Computed values

Task: estimate the DFT-r2SCAN result for orthorhombic lanthanum chromite (remark: not the ground state).
Answer: cell volume per atom 11.9 Å³/atom
Measurements on it find a volume of 11.76 Å³/atom (293 K, diffraction).

Q: What does DFT-r2SCAN give for intermetallic CrMnIrNi (Pmmm) (remark: not the ground state; doubtful)?
A: The cell volume per atom is 11.6 Å³/atom.